Computed values

Q: What does r2SCAN give for LiO (space group P4_2/mnm, no. 136)?
A: The lattice parameter along the a axis is 4.728 Å and the length of lattice vector c is 3.437 Å.

Task: estimate the EAM (force field) result for AlCu5 (10-10) (space group P-62m, no. 189) (film thickness 15.3 Å).
Answer: E_surf 1.53 J/m^2

Task: estimate the HSE06 result for the V_Te⁰ defect (5-fold site) in La4Te7 (space group Cmm2, no. 35) (supercell size: 33 atoms, chemical potential limit: La-rich) (remark: doubtful: it includes the strain energy of another functional's geometry).
Answer: E_f 1.01 eV

Q: What does r2SCAN give for a thin (100)-oriented layer of Ga2Ru2La2C (ca. 13 Å thick, in the ordered crystal's own setting)?
A: The average DOS within approximately ±0.2 eV of the Fermi level is 0.588 states/eV per atom.

Q: What does r2SCAN give for the (110) surface of CoB (space group I41/amd) (4.1 Å film)?
A: The mean nearest-neighbour distance is 1.876 Å, the geometric slab thickness excluding atomic radii is 2.866 Å and the shortest interatomic contact is 1.763 Å.

Q: What does SCAN+rVV10 give for Sc2Pd2Pt2Zn3 (space group Cm)?
A: The calculated bandgap is 0.00 eV.

Task: estimate the PBEsol result for Ag2CaGeSi (space group I4mm, no. 107).
Answer: wavenumber of the lowest-lying optical phonon at the Brillouin zone centre (negative if imaginary) 85.62 cm^-1

Q: What does HSE06 give for beta-Nb2C (11-20) (film thickness 5.4 Å)?
A: The calculated bandgap is 0.00 eV.
In the lab, bulk NbC0.5 (alloy, orthorhombic) shows a band gap of 0 eV (a metal, no gap).

Task: estimate the HSE03 result for the (10-10) surface of Sn2NiF6 (space group P-3) (15.2 Å film).
Answer: largest atomic spin magnetic moment 1.800 μB

Task: estimate the HSE06 result for YVO4 (space group I41/amd).
Answer: cell volume per atom 13.2 Å3/atom
Experiment gives it a volume of 13.28 Å³/atom (diffraction).

Task: estimate the OFR2 result for Al3Ag2Sr (space group P6/mmm, no. 191).
Answer: average DOS within approximately ±0.4 eV of the Fermi level 0.284 states/eV per atom

Task: estimate the r2SCAN result for the V_O⁰ defect (next to 4 Bi) in Bi4BaO6Cl2 (space group I4/mmm, no. 139) (26-atom supercell, elemental reference states) (remark: doubtful: it includes the strain energy of another functional's geometry).
Answer: E_f 3.96 eV

Q: What does r2SCAN+D3(BJ)-ATM give for RhO2 (space group Pa-3, no. 205)?
A: The cell volume per atom is 9.4 Å3/atom.

Task: estimate the PET-OMat-S (machine-learned potential) result for the Pd_Ca⁰ defect in PdPt3Ca2Si4 (space group C222, no. 21) (30-atom supercell, elemental reference states).
Answer: E_f 2.21 eV

Task: estimate the r2SCAN result for the Ru_In defect (site 2 of 3) in AlIn2P3 (space group C2, no. 5) (on 1 of 16 sublattice sites).
Answer: lattice parameter along the a axis 5.719 Å, unit-cell parameter b 17.28 Å, length of lattice vector c 5.713 Å, ⟨d⟩ from the doped site to its 4 NNs 2.296 Å and per-atom volume change ΔV/V0 -1.351 %

Task: estimate the r2SCAN result for the Zn_Mg defect in Ga3Y4Mg (space group P4/mmm, no. 123) (on 1 of 4 sublattice sites).
Answer: lattice parameter along the a axis 5.089 Å, length of lattice vector c 7.192 Å, ⟨d⟩ from the doped site to its 8 NNs 3.055 Å and per-atom volume change ΔV/V0 -1.096 %

Task: estimate the r2SCAN result for a thin (001)-oriented layer of SnCu3 (approx. thickness 10 Å, Al instead of the outermost Sn) (remark: doubtful).
Answer: average DOS within approximately ±0.2 eV of the Fermi level 0.321 states/eV per atom

Task: estimate the r2SCAN result for the Cl_S defect (4-fold site) in Co8RuS8 (space group I4/mmm, no. 139) (on 1 of 16 sublattice sites).
Answer: average DOS within approximately ±0.4 eV of the Fermi level 0.532 states/eV per atom

Task: estimate the r2SCAN result for Mo2W3Nb (010) (space group Imma, no. 74) (film thickness 9.5 Å).
Answer: average DOS within approximately ±0.2 eV of the Fermi level 0.791 states/eV per atom

Q: What does rVV10 give for IrSF (space group P3m1, no. 156)?
A: The cell volume per atom is 15.8 Å3/atom.

Task: estimate the SOGGA11 result for the Mo_Ta defect (3-fold site) in AlTa3C2 (space group P6_3/mmc, no. 194) (on 1 of 24 sublattice sites) (remark: doubtful: it includes the strain energy of another functional's geometry).
Answer: substitutional energy 0.83 eV

Task: estimate the PET-OMAD-S (machine-learned potential) result for SnPd5Mg6 (001) (space group Immm, no. 71) (film thickness 13.3 Å).
Answer: E_surf 1.14 J/m^2

Task: estimate the LDA result for Co substituting for Hg in HgO (space group P3221) (1 in 12) (remark: doubtful: the moment doesn't fit the electron count, so bands are partly filled on this k-mesh).
Answer: M_tot per cell 3.188 μB and largest atomic spin magnetic moment 2.483 μB

Task: estimate the HSE06 result for Na2FrP (100) (space group Pmmn, no. 59) (film thickness 7.4 Å).
Answer: calculated direct gap Eg,dir 0.357 eV

Q: What does r2SCAN give for InZr5 (010) (space group Cmmm, no. 65) (film thickness 6.8 Å)?
A: The average DOS within approximately ±0.2 eV of the Fermi level is 1.795 states/eV per atom.

Task: estimate the r2SCAN result for Ni3IrSc2 (space group R-3m, no. 166).
Answer: compression modulus 177 GPa

Q: What does r2SCAN+D4 give for Ga2Al3NP4 (space group P1, no. 1) (remark: doubtful: it includes the strain energy of another functional's geometry)?
A: The mixing enthalpy with respect to I-4 Al5NP4 and I-4 Ga5NP4 is -22.49 meV/atom.

Q: What does PBEsol give for Cr7Mo6 (10-11) (space group R-3m, no. 166) (film thickness 4.1 Å) (remark: doubtful)?
A: The E_surf is 3.46 J/m^2.

Task: estimate the PBEsol result for Al4Cr3 (100) (space group I4/mmm, no. 139) (film thickness 7.5 Å) (remark: doubtful).
Answer: calculated bandgap 0.00 eV

Task: estimate the r2SCAN+rVV10 result for the Ca_In defect in InSiTe3 (space group P-31m, no. 162) (on 1 of 6 sublattice sites).
Answer: lattice parameter along the a axis 7.085 Å, length of lattice vector c 7.237 Å, ⟨d⟩ from the doped site to its 6 NNs 3.146 Å and per-atom volume change ΔV/V0 0.770 %

Task: estimate the PBEsol result for the V_Se⁰ defect in spinel Cr2HgSe4 (28-atom supercell, elemental reference states).
Answer: E_f 1.83 eV

Q: What does r2SCAN give for ordered Hf0.5Ti0.5MoN (space group Imma, no. 74)?
A: The cell volume per atom is 12.5 Å3/atom.